Computed values

We ran r2SCAN on orthorhombic LiIO2Cl2 in Cmcm and found that its density ρ is 3.51 g/cc, its ΔE vs. competing phases is 19 meV per atom and its E_coh is 2.69 eV atom⁻¹.
Experiment gives AlAs (F-43m) an ionisation energy of 6 eV and an electron affinity of 3.5 eV (approximate value). When the (10-10) surface of wurtzite AlAs in P63mc is calculated with r2SCAN+rVV10, the semi-local DFT ionization potential (IP) is 5.57 eV and the electron affinity (semilocal DFT) is 3.48 eV.
We ran PBEsol on Ir3Te2Se6 in R-3 and found that its mean atomic volume is 21.0 A^3/atom.
We ran VASP (PBEsol) on Cu2O:Na ([Na] = 10^18 cm⁻³, growth temperature 1100 °C, anion share 1) and found that its acceptor ionisation energy is 0.145 eV.
We ran r2SCAN+rVV10 on the (110) face of cubic LaThRu2 in Pm-3m and found that its surface energy γ is 1.19 J/m².
When a native hydrogen interstitial (H_i) in cubic magnesium iron hydride (Mg2FeH6) in Fm-3m is calculated with the study of a defect (r2SCAN, against HSE06's band edges), the energy of formation of the defect with the Fermi energy at the gap centre, in the growth limit that favours it is 1.11 eV.
When a 4H-GaN layer (d = 15 µm, doping N = 2·10¹⁵ cm⁻³) is calculated with VASP (mBJ), the V_(BR) is 3370 V and the field at which the electron impact ionization coefficient reaches 10⁴ cm⁻¹ is 4.24 MV/cm.
Experimentally, ThPd3 (P63/mmc) has a formation enthalpy of -344 kJ/mol (give or take 0.033, by high-temperature direct synthesis calorimetry). We ran r2SCAN on cubic ThPd3 in Pm-3m and found that its ΔE_f is -0.91 eV atom⁻¹.
When Cr³⁺ in K2LiAlF6 at P = 5 GPa is calculated with embedded-cluster CASCI(3,5) on r2SCAN orbitals, the ²E_g energy level is 1.949 eV, the ⁴A_2 → ⁴T_2 absorption energy is 1.933 eV, the Stokes shift of the ⁴T_2 emission is 0.330 eV and the luminescence energy is 1.603 eV.
When the (001) surface of Ba2CaLaSi2 in P-4m2 is calculated with PBE, the work function Φ is 1.97 eV.
Experimentally, PbSnO3 (Fd-3m) has a band gap of 2.8 eV (powder, UV-vis diffuse reflectance). When orthorhombic lead metastannate (PbSnO3) in Imma is calculated with HSE06, the calculated energy gap is 2.90 eV.
We ran r2SCAN on hexagonal SrLa2Cu6 in P6/mmm and found that its mean atomic volume is 21.2 A^3/atom.
When the Au overlayer formed on −2%-strained Pd(100) at T = 285 K and F = 0.01 ML s⁻¹ is calculated with VASP (PBE), the step-down diffusion barrier is 0.488 eV, the log10(island count per cm2) is 12.62, the exposed seed area fraction after 1 ML of deposition is 5.62 % and the fraction of atoms exchanged into the seed layer is 0.0 %.
When tetragonal HfV2C in P4/nmm is calculated with r2SCAN+rVV10, the mean atomic volume is 13.4 A^3/atom.
When tetragonal Rb2BeGeO4 in I-4 is calculated with r2SCAN, the density ρ is 4.60 g/cc, the ΔE vs. competing phases is 26 meV per atom and the E_coh is 4.71 eV atom⁻¹.
When monoclinic lithium antimonate (LiSbO3) in C2/m is calculated with r2SCAN, the calculated energy gap is 3.60 eV.
When the (101) surface of Nb5Te2S2 in C2/m is calculated with learned potential, on a structure that it relaxed and DFT didn't, the hydrogen adatom adsorption energy E_ad predicted by an ML potential on its own relaxed structure is 0.02 eV, the sulfur adatom adsorption energy E_ad predicted by an ML potential on its own relaxed structure is -0.99 eV and the difference in adsorption energies E_ad(H) − E_ad(S) predicted by an ML potential on its own relaxed structures is 1.02 eV.
When GaInSb2 deformed to −2% strain is calculated with VASP (mBJ), the radiative B coefficient is 0.672 10⁻¹⁰ cm³/s, the log₁₀ C_n (direct Auger) is -26.62 cm⁶/s and the intervalley separation from Γ to the lowest X or L valley is 0.247 eV.
When tetragonal BaAgP in P4/nmm is calculated with HSE06, the calculated energy gap is 0.14 eV.
We ran HSE06 on rhombohedral ThFeH6 in R-3m and found that its calculated energy gap is 3.22 eV.
We ran r2SCAN+U on a neutral O vacancy in Ba2FeTiO6 in P4/mmm (O-rich) and found that its defect formation energy is 0.08 eV.
We ran r2SCAN on Na3MoO4Cl in P4/nmm and found that its net magnetization is 0.00 Bohr magnetons per atom.
When a neutral selenium-site vacancy (v_Se) in tetragonal LiCu2VSe4 in P-42m (Se-rich) is calculated with r2SCAN+rVV10, the defect formation energy is 3.31 eV.
When tetragonal ordered Ga0.5Al0.5Sb in I-42d is calculated with HSE06, the calculated minimum vertical gap between the valence and conduction bands is 1.57 eV.
We ran HSE06 on trigonal SrBiSbO6 in P312 and found that its calculated minimum vertical gap between the valence and conduction bands is 3.49 eV.
When orthorhombic LiInF4 in Pbcn is calculated with r2SCAN+rVV10, the electron density-of-states effective mass is 0.58 m0, the effective electron mass m_n* in the direction of lowest mass is 0.57 m0, the heaviest principal electron mass is 0.60 m0, the splitting between the lowest and next conduction bands at the conduction band minimum is 0.99 eV, the valence-band DOS effective mass is 10.71 m0 and the hole effective mass in the lightest direction is 4.15 m0.
When monoclinic Cs2BeO2 in P21/c is calculated with r2SCAN+rVV10, the density ρ is 4.80 g/cc, the ΔE vs. competing phases is 12 meV per atom and the E_coh is 4.24 eV atom⁻¹.
In experiments on Li2PdO3 (C2/m), the band gap is 2.29 eV (UV-vis diffuse reflectance). We ran G0W0 from r2SCAN on Li2PdO3 in C2/m and found that its lowest direct r2SCAN+G0W0 bandgap is 3.25 eV and its energy difference between the lowest direct and fundamental quasiparticle gaps (G₀W₀, r²SCAN starting point) is 0.11 eV.
We ran HSE06 on HgThV2O8 in I-4m2 and found that its calculated minimum vertical gap between the valence and conduction bands is 4.19 eV.
We ran PBE on tetragonal Lu2Y2ON3 in P4/mmm and found that its density ρ is 8.75 g/cc, its ΔE vs. competing phases is -1 meV per atom, its E_coh is 6.51 eV atom⁻¹ and its density of states at the Fermi level is 0.15 per eV per atom.
We ran r2SCAN on orthorhombic FeCo2Si6 in Immm (remark: the magnetic order is undecided) and found that its net magnetization is 0.00 Bohr magnetons per atom.
We ran r2SCAN+rVV10 on cubic Yb2OsIr in Fm-3m and found that its maximum local magnetic moment is 0.70 μB, its μ_0M_s is 0.26 T, its magnitude of the spin polarization at the Fermi level is 66 % and its energy of the lowest non-ferromagnetic order relative to the ferromagnetic state is 1 meV per magnetic atom.